PET-MAD-S 1.6 (machine-learned potential) gives zirconium monosulfide (ZrS) (space group P4/nmm) (+1.5% isotropic strain within the (110) plane) a volume of 19.1 A^3/atom. In the lab, unstrained ZrS (P4/nmm) shows a volume of 19.88 Å³/atom (diffraction).
MACE-MPA-0 (machine-learned potential) predicts that FeIn$_{4}$Sc$_{2}$Sn$_{2}$ (space group I4/mmm) has a minimum optical phonon frequency ω$_{min}$ at the Γ point (imaginary modes negative) of 31.36 cm-1.
MACE-MPA-0 (machine-learned potential) predicts that CSnV$_{2}$ (space group Ama2) has a minimum optical phonon frequency ω$_{min}$ at the Γ point (imaginary modes negative) of -26.96 cm-1.
rVV10 predicts that C$_{10}$H$_{2}$Cl$_{2}$O$_{2}$S$_{2}$ (space group C2/c) has an E$_{form}$ of -0.17 eV per atom.
HSE06 gives NdIr2Cd (space group #51) (lattice fixed to that of NdCo2Cd) a D(E) averaged from about 0.2 eV below to about 0.2 eV above E$_{F}$ of 0.434 states/eV per atom.
HSE06 predicts that GeInPt$_{5}$ (space group P4/mmm) (-0.75% isotropic strain within the (001) plane) has a volume of 16.1 A^3/atom.
HSE06 predicts that C$_{8}$Hf$_{3}$Sc$_{5}$ (space group R$\bar{3}$m) (at the lattice parameters of Sc$_{5}$Hf$_{3}$N$_{8}$) has a D(E) averaged from about 0.4 eV below to about 0.4 eV above E$_{F}$ of 0.412 states/eV per atom.
LDA gives cubic Laves phase Co$_{2}$Y (space group Fd$\bar{3}$m) a D(E) averaged from about 0.2 eV below to about 0.2 eV above E$_{F}$ of 1.311 states/eV per atom and a highest spin magnetic moment among all atomic sites of 0.000 μB.
r2SCAN gives orthorhombic ZnSiN2 (space group Pna21) (+3% shear strain between [001] and [100]) a reciprocal of the direction-averaged inverse hole effective mass of 1.216 m_e, an elastic strain energy of 2.967 meV per atom and a shear component of the stress tensor of 3.058 GPa.
PBEsol predicts that Pb$_{3}$Rb$_{2}$Te$_{5}$ (space group C2/m) has a volume of 39.0 A^3/atom.
rVV10 gives C14H12N2O4 (space group P-1) (at 6 GPa) a volume of 7.5 A^3/atom. Experimentally, C14H12N2O4 (P-1) at ambient pressure has a volume of 9.58 Å³/atom (150 K, diffraction).
PBEsol predicts that Br$_{3}$Cl$_{3}$Fr$_{2}$Pd$_{2}$ (space group R$\bar{3}$m) has an E$_{form}$ of -1.08 eV per atom.
LDA predicts that FeCo3Ni2 (space group Cmmm) has a net spin moment of 1.42 μB per atom.
r2SCAN predicts that Zr3TaC4 (space group Pm-3m) has a bulk elastic modulus of 257 GPa.
BLYP gives CoMoRu$_{3}$Ti$_{3}$ (space group P4mm) (remark: doubtful: the run may have ended in a false, metastable or unconverged electronic or spin state) a highest spin magnetic moment among all atomic sites of 0.000 μB.
EV93 predicts that AgLa$_{2}$LiO$_{2}$Te$_{2}$ (space group P$\bar{4}$m2) (remark: doubtful) has an average electron effective mass of 1.11 m_e.